{"formula": "ordered Sn0.125Si0.375Ge0.5", "sg": "C2", "xc": "PBEsol0", "computed width of the largest electronic gap close to EF [eV]": 1.463, "computed occupied-unoccupied gap [eV]": 1.463}
{"formula": "ordered MgSn0.5Si0.5N2(100) surface", "sg": "I-4", "case": "9.4 Å thick film", "xc": "GGA-PBEsol", "ionization potential [eV]": 5.21}
{"formula": "AlBN2", "sg": "P3m1", "case": "Sc substituting for Al (site 1 of 2), under -2% of biaxial strain in the (0001) plane (on the ordered crystal's own axes), 1 in 8", "xc": "r²SCAN", "remark": "doubtful: it includes the strain energy of another functional's geometry", "substitution energy E_sub [eV]": 2.05}
{"formula": "r-BN", "case": "nanosheet, 2-layer-thick film", "xc": "MS2", "computed band gap [eV]": 4.92, "expt.": "BN (R3m): optical gap 6.15 eV (film, 1 layer, 4 K, deep-UV reflectance contrast)"}
{"formula": "PdAu", "sg": "Pm-3m", "xc": "EAM (force field)", "ΔH_mix from the Im-3m end members Au and Pd [meV/atom]": -40.52}
{"formula": "SnGe2", "sg": "P-3m1", "case": "aluminum incorporated on the tin sublattice, 1/8 substitution", "xc": "DFT-LDA", "remark": "doubtful", "DOS near EF (about ±0.4 eV) [states/eV per atom]": 0.140}
{"formula": "Si7C", "sg": "P-43m", "xc": "GGA-PBE", "V/N [Å^3/atom]": 17.5}
{"formula": "RuCoNiAl(110) surface", "sg": "F-43m", "case": "8.1 Å thick film", "xc": "GGA-PBEsol", "WF [eV]": 4.74}
{"formula": "Ga2AlP3(100) surface", "sg": "I-4m2", "case": "3.9 Å thick film", "xc": "HSE06@PBE", "computed lowest direct band-gap energy E_dir [eV]": 2.914}
{"formula": "ordered AgGaSe1.5S0.5", "sg": "C2", "xc": "GGA-PBEsol", "calculated density [g/cm³]": 5.559, "avg. NN distance rNN [Å]": 2.389, "lattice parameter a [Å]": 12.33, "b-axis lattice constant [Å]": 5.904, "cell parameter along the c axis [Å]": 5.793, "angle between the a and c axes of the conventional cell [deg]": 117.8}
{"formula": "molysite (FeCl3)", "sg": "R-3", "case": "sheet, 2 layers", "xc": "rVV10", "remark": "not the ground state", "ionization potential [eV]": 7.26}
{"formula": "Na2SiO3", "sg": "Cm", "case": "neutral oxygen vacancy defect (4-fold site), supercell size: 36 atoms", "xc": "r²SCAN", "mean radial displacement of the defect's first coordination shell (positive outward) [Å]": -0.230, "largest displacement of a host atom [Å]": 0.295}